{"formula": "Ba4Ca2Sn9O24", "sg": "C2/m", "xc": "r2SCAN", "net moment [μB per atom]": 0.00}
{"formula": "double perovskite Ba2ScTaO6", "sg": "Fm-3m, No. 225", "xc": "r2SCAN", "volume [Å³ per atom]": 14.0}
{"formula": "Cs3Mo2N5", "sg": "R-3c", "case": "(11-20) surface", "xc": "r2SCAN", "surface energy [J/m²]": 0.77}
{"formula": "tetragonal PbTiO3", "xc": "r2SCAN", "bulk modulus [GPa]": 73, "expt.": "bulk modulus = 81.56 GPa"}
{"formula": "ordered Ge0.5Si0.5As", "sg": "P3m1, No. 156", "xc": "r²SCAN+D4", "net moment [μB per atom]": 0.00}
{"formula": "Mn1 O4 V1", "sg": "P-1, No. 2", "xc": "r²SCAN+U", "energy of formation [eV per atom]": -2.19}
{"formula": "Hf1 O4 Sn1", "sg": "Cmmm, No. 65", "xc": "a fit to the RPA's screening (on r²SCAN's bands)", "inverse range of the screening [Å⁻¹]": 1.45}
{"formula": "Cr1 F6 Ga1", "sg": "Imma, No. 74", "xc": "HSE06", "free path beyond which half of the heat is carried at 300 K by the Boltzmann equation in HSE06 [nm]": 53.2, "share of the heat-carrying phonons' scattering that is by four-phonon collisions at 300 K by the Boltzmann equation in HSE06 [%]": 7.1}
{"formula": "ordered Hf0.75Ti0.25N", "sg": "Pm-3m, No. 221", "xc": "r2SCAN", "largest atomic moment [μB]": 0.24, "magnetisation [T]": 0.00, "size of the spin polarisation at Fermi level [%]": 0.00, "lead of parallel spins over the best other order [meV per magnetic atom]": -13}
{"formula": "Ti2PoO6", "sg": "C2/c", "xc": "HSE06", "static permittivity": 125.6}
{"formula": "Hf2 Os2 Pd1 Pt1 Sb4 Zr2", "sg": "C2, No. 5", "xc": "r2SCAN", "energy of formation [eV per atom]": -0.84}
{"formula": "Ru2 Si1 Zr1", "sg": "Fm-3m, No. 225", "case": "temperature: 900, carriers: holes, doping: 19", "xc": "r2SCAN", "longitudinal modulus, as AMSET was given it [GPa]": 387}
{"formula": "CdI2-type NiO2", "xc": "derived from AMSET without the carriers' screening of phonons (r²SCAN's bands fitted to HSE06's, with spin-orbit coupling), and from the phonons' Boltzmann equation (r²SCAN+U+rVV10)", "peak figure of merit with electrons at 600 K for the lattice scaled from 300 K": 0.020}
{"formula": "Cr3 K1 Te3", "sg": "P63/m, No. 176", "xc": "r2SCAN", "volume [Å³ per atom]": 27.5}
{"formula": "KBa2Sb2O7", "sg": "I4/mmm", "case": "(001) surface", "xc": "r2SCAN", "work function [eV]": 1.38}
{"formula": "Se3 Sn2", "sg": "P-3m1, No. 164", "xc": "rev-vdW-DF2", "energy of formation [eV per atom]": -0.39}
{"formula": "Nb2Se", "sg": "P4/nmm", "xc": "r²SCAN, from the optical spectrum", "plasma energy of the free electrons [eV]": 2.91}
{"formula": "VO", "sg": "P63/mmc", "xc": "HSE06", "volume [Å³ per atom]": 9.8, "expt.": "VO (Fm-3m): volume = 8.57 Å³/atom (diffraction)"}
{"formula": "Ge2 Ni3", "sg": "P-6m2, No. 187", "xc": "PBEsol", "calculated band gap [eV]": 0.00}
{"formula": "Cd6 Pt6 Rb1", "sg": "Immm, No. 71", "xc": "r2SCAN", "density [g/cm³]": 12.79, "energy above competing phases [meV/atom]": 23, "cohesive energy [eV/atom]": 3.52, "states at Fermi level [per eV per atom]": 0.39}
{"formula": "Dy2 Li1 Rh1", "sg": "Fm-3m, No. 225", "xc": "PBEsol", "volume [Å³ per atom]": 20.2}
{"formula": "Cu2WSe4", "sg": "I-42m", "case": "temperature: 600, bands: hse06, carriers: holes, doping: 19", "xc": "AMSET without the carriers' screening of phonons (r²SCAN's bands fitted to HSE06's, with spin-orbit coupling)", "mobility of holes at 600 K by AMSET [cm²/(V s)]": 61, "mobility of holes at 600 K by AMSET along the second-best axis [cm²/(V s)]": 88, "share of polar phonons in the pure crystal's scattering of holes at 600 K [%]": 88, "rate at which polar phonons scatter holes in the pure crystal at 600 K [per ps]": 26.6, "mobility with 10¹⁹ holes per cm³ at 600 K by AMSET [cm²/(V s)]": 30, "conductivity with 10¹⁹ holes per cm³ at 600 K by AMSET [S/cm]": 48}
{"formula": "Ca4 Cu3 H4 Ni1 O20 V4", "sg": "P-1, No. 2", "xc": "HSE06", "calculated band gap [eV]": 3.31}
{"formula": "Al1 B6 Hf1 Mg1", "sg": "P6mm, No. 183", "xc": "r2SCAN", "net moment [μB per atom]": 0.00}